1. orthorhombic PrCuZn (space group Pnma): DFT (r2SCAN) 300 K resistivity of 8-nm-wide square nanowires from r2SCAN, corrected for spin-orbit interaction where applicable 89.7 μΩ-cm, electron Drude lifetime τ_D at room temperature from r2SCAN, with spin–orbit correction if any 6.6 fs, phonon-limited resistivity at 77 K from the Ziman formula (r2SCAN, including any spin-orbit correction) 15.79 μΩ-cm, plasma energy ħω_p calculated with r2SCAN, including any SOC shift 3.14 eV, r2SCAN phonon-limited temperature coefficient of resistivity α at room temperature with any correction for spin-orbit coupling 0.344 % per K, ratio of the largest to the smallest principal resistivity 1.25
2. trigonal Ti6O (space group P-31c): DFT (r2SCAN) 300 K resistivity of 8-nm-wide square nanowires from r2SCAN, corrected for spin-orbit interaction where applicable 118.5 μΩ-cm, Drude relaxation time at room temperature 10.9 fs, phonon-limited resistivity at 77 K from the Ziman formula (r2SCAN, including any spin-orbit correction) 12.99 μΩ-cm, r2SCAN plasma frequency 2.17 eV, r2SCAN phonon-limited temperature coefficient of resistivity α at room temperature with any correction for spin-orbit coupling 0.375 % per K, maximum-to-minimum directional resistivity ratio from r2SCAN with any spin-orbit coupling correction 1.12
3. Ga2Te2Se (space group Cc), temperature: 600, bands: hse06, carriers: electrons, doping: 19: phonons at Γ and the response to a field (r²SCAN+rVV10) ε_static as supplied to AMSET 11.6, effective polar optical phonon energy ħω_po 19 meV
4. orthorhombic MnCo3Ge2 (space group Pmma): DFT (r2SCAN) maximum atomic magnetic moment μ_max 3.48 Bohr magnetons, net magnetization 0.49 T, magnitude of the spin polarization at the Fermi level 19 %, energy of the lowest non-ferromagnetic order relative to the ferromagnetic state -9 meV per magnetic atom
5. tetragonal CaMgBi (space group P4/nmm): r²SCAN+rVV10 (remark: the magnetic order is undecided) net magnetization 0.3 μB per atom
6. monoclinic Ti3ON (space group C2/m): DFT (r2SCAN) ⟨ε_2^inter⟩ (λ = 800–2500 nm) 38.4, volume-normalized absorption cross-section of a small spherical particle in water, averaged over λ = 700–1350 nm 4.5 μm² per μm³, volume-normalized absorption cross-section of a small spherical particle in water, averaged over λ = 400–700 nm 14.8 μm² per μm³
7. La4Cu3MoO12 (space group P21/m): Boltzmann equation in r²SCAN+U off-diagonal share of the phonon thermal conductivity at room temperature in an r2SCAN+U BTE calculation 27.00 %, mean fractional linewidth ⟨Γ/ω⟩ at room temperature from the r2SCAN+U phonon Boltzmann equation 4.00 %
8. rhombohedral MnFe8 (space group R-3), (2-1-13) surface: DFT (r2SCAN) surface energy σ 2.3 J m⁻²
9. tetragonal RuZn3 (space group I4/mmm): DFT (r2SCAN) cell volume per atom 14 Å³/atom [experiment: volume 13.80 Å³/atom (293 K, diffraction)]
10. orthorhombic MnFe14Ga (space group Cmmm): r²SCAN+DMFT at 600 K with a fixed double counting, paramagnetic, from the conductivity under 0.5 eV plasma energy from the DMFT conductivity integrated up to 0.5 eV 4.88 eV
11. orthorhombic BaZn3Al2 (space group Cmcm): phonons alone in r²SCAN, at 300 K electronic mean free path ℓ at room temperature from r²SCAN, with any spin–orbit coupling correction included 7.6 nm, ρ_ph(300 K) 35.64 μΩ-cm
12. orthorhombic Gd2TiO5: Meep, on r²SCAN+U with the gap of HSE06 polarization extinction ratio (PER) of the wire grid at 193 nm 21.9 dB, wire-grid polarizer transmittance at 193 nm 23 %
13. olivine-type CaMnGeO4: r²SCAN+U maximum atomic magnetic moment μ_max 4.28 Bohr magnetons, net magnetization 0.00 T, energy of the lowest non-ferromagnetic order relative to the ferromagnetic state -4 meV per magnetic atom
14. monoclinic CaSbO2Cl (space group P2_1/m): r²SCAN+rVV10 enthalpy of formation -2.3 eV per atom
15. monoclinic CdSn3Ta2O9 (space group Cm): G0W0@r²SCAN (with r²SCAN's spin-orbit coupling added) calculated lowest direct G₀W₀ quasiparticle gap including SOC 3.54 eV, calculated G0W0+SOC direct–fundamental gap difference 0.03 eV
16. rhombohedral CuFeO3 (space group R-3): r²SCAN+U enthalpy of formation -1.2 eV per atom
17. trigonal As2Se (space group P-3m1): r²SCAN+D4 energy width of the hyperbolic regime 0.00 eV, C* (CIE L*C*h) 4, L* value 80, CIE a* 0.00, yellowness (b*) -4, flat-surface absorptance averaged over the solar spectrum 46 %
18. Mg2Sn2As3P (space group C2): perturbation theory (r²SCAN) high-frequency dielectric constant used as input to AMSET 9.3
19. tetragonal LaCu2In2 (space group P4/nmm), (113) surface: r²SCAN+rVV10 surface energy σ 1.3 J m⁻²
20. rhombohedral Sc4S (space group R-3m): DFT (r2SCAN) bulk modulus 65 GPa
21. cubic NaCd3 (space group Fm-3m), (100) surface: r²SCAN+rVV10 workfunction 3.2 eV
22. rhombohedral LiMg6 (space group R-3): linear response in r²SCAN electron-phonon coupling constant 0.31
23. orthorhombic BaZnF4 (barium zinc fluoride) (space group Cmc2_1), element: F, hole: whole: r²SCAN, with a whole hole first-inflection energy of the fluorine K absorption edge with a full 1s core hole 687.8 eV, photon energy of the first F K-edge NEXAFS peak (FCH) 689.3 eV, full-core-hole (FCH) F 1s photoabsorption cross section at the lowest-energy peak 0.595 Mb, position of the fluorine K-edge absorption maximum in the full core-hole (FCH) approximation 689.3 eV
24. rhombohedral La5Te4I (space group R-3m): r²SCAN+rVV10 calculated E_g 0.0 eV